DFT results

crystal; symmetry; case; functional; remark; ω_max(Γ) [cm-1]; experiment
Mg2NH; R-3m; -; HSE; without LO-TO splitting; 850; -
InIrFeHf; F4̄3m; -; MACE-MPA-0 (machine-learned potential); without LO-TO splitting; 173; -
ordered AlAs₀.₅Sb₀.₅; P3m1; -; MACE-MPA-0 (machine-learned potential); without LO-TO splitting; 328; -
SnSb₂Te₄; R3̄m; (0001) in-plane biaxial strain of +2.4%; BEEF-vdW; without LO-TO splitting; 147; unstrained SnSb2Te4 (rhombohedral septuple-layer, R-3m): highest zone-centre phonon = 162.4 cm⁻¹ (single crystal, 300 K, Raman)
AuAl; Pm-3m; on the lattice of PdAl; GGA-PBEsol; without LO-TO splitting; 246; -
Al₅GaN₅As; R3; -; SG4; without LO-TO splitting; 698; -
beta-ZrSi; Cmcm; +2% biaxial strain in the (010) plane; HISS; without LO-TO splitting; 380; -
manganese aluminum (MnAl); P4/mmm; at 10 GPa; rVV10; without LO-TO splitting; 378; -
InCo₂Mn; Fm3̄m; -; GGA-PBEsol; without LO-TO splitting; 249; -
CuAlCl4; I-4; -; GGA-PBEsol; without LO-TO splitting; 468; -
ZnMgSi; F4̄3m; -; HSE; without LO-TO splitting; 252; -
Nb₂LuLaO₈; Cm; +2% (001) biaxial strain, out-of-plane dimension fixed; r²SCAN; without LO-TO splitting; 859; -
Hg₅CdS₂Se₄; P1; (001) in-plane biaxial strain of -1%; Stillinger-Weber (force field); without LO-TO splitting; 348; -
Ag₂PdY₃; P4/mmm; with the lattice vectors of Y₃PdZn₂; GGA-PBEsol; without LO-TO splitting; 176; -
LiScAuTl; F-43m; -; PET-MAD-S 1.6 (machine-learned potential); without LO-TO splitting; 306; -
TiMo3Si2C6; P3m1; -; MACE-MPA-0 (machine-learned potential); without LO-TO splitting; 653; -
gamma-magnesium orthogermanate; -; uniaxial [001] strain of +3%; GGA-PBEsol; without LO-TO splitting; 732; unstrained Mg2GeO4 (Fd-3m): highest zone-centre phonon = 777 cm⁻¹ (powder, Raman)
rock-salt NaBr; Fm-3m; +1% uniaxial strain along [110]; GGA-PBEsol; without LO-TO splitting; 140; NaBr (Fm-3m): highest zone-centre phonon = 135 cm⁻¹ (film, far-infrared transmission)
Rb2VMnF6; Fm-3m; -; r²SCAN; without LO-TO splitting; 496; -
NiMn₂Cr; Fm3̄m; (001) in-plane biaxial strain of +3.6%; optPBE-vdW; "doubtful; without LO-TO splitting"; 251; -
BaHfPb2O6; P4mm; -; HSE; without LO-TO splitting; 709; -
Cu₂LiSi; Fm3̄m; -; GGA-PBEsol; without LO-TO splitting; 447; -
Al₄SrS₇; C2/c; uniaxial [010] strain of +1%; GGA-PBEsol; without LO-TO splitting; 517; -
CaCu2P2; I4/mmm; -; HSE; without LO-TO splitting; 431; -